Crystal & Space group & Method & Result & experiment \\
\hline
Fe$_2$Al & I4/mmm, no. 139 & r2SCAN & Fe local moment 2.61 Bohr magnetons; Al local moment -0.11 Bohr magnetons & - \\
FeGe$_2$ & P4/mmm, no. 123 & r2SCAN & Fe local moment 2.00 Bohr magnetons; Ge local moment -0.04 Bohr magnetons & FeGe2 (I4/mcm): ordered moment 1.2 μB (for Fe) \\
VFe$_2$Pd$_8$ & C2/m, no. 12 & r2SCAN & V local moment -1.98 Bohr magnetons; Fe local moment 3.45 Bohr magnetons & - \\
Y12Ni6Pt & Im-3 & r2SCAN & Y local moment 0.07 Bohr magnetons; Ni local moment 0.09 Bohr magnetons; Pt local moment 0.04 Bohr magnetons & - \\
RbYbInTe$_3$ & Cmcm, no. 63 & r2SCAN+rVV10 & Yb local moment 0.14 Bohr magnetons & - \\
Na2Ca3PuS6 & C2/m & r2SCAN & Pu local moment 4.01 Bohr magnetons & - \\
ZnTi$_2$Se$_4$ & Fd-3m, no. 227 & r2SCAN & Ti local moment 0.85 Bohr magnetons; Se local moment -0.04 Bohr magnetons & - \\
Pa$_2$CmO$_6$ & P-3m1, no. 164 & r2SCAN & Pa local moment 0.38 Bohr magnetons & - \\
HfTi3Fe2 & P4/mmm & r2SCAN & Fe local moment 1.55 Bohr magnetons & - \\
CrMnAs & F-43m & r2SCAN & Cr local moment 3.25 Bohr magnetons; Mn local moment -3.32 Bohr magnetons; As local moment -0.04 Bohr magnetons & CrMnAs (Cu2Sb type, P4/nmm): ordered moment 0.41 μB (for Cr, M(I) site, mainly Cr), ordered moment 3.14 μB (for Mn, M(II) site, mainly Mn) \\
Bi$_2$CdNpO$_8$ & Cmmm, no. 65 & r2SCAN & Np local moment 1.05 Bohr magnetons & - \\
UOSeBr & R3m, no. 160 & r2SCAN+rVV10 & U local moment 1.03 Bohr magnetons; O local moment -0.06 Bohr magnetons; Se local moment -0.15 Bohr magnetons & - \\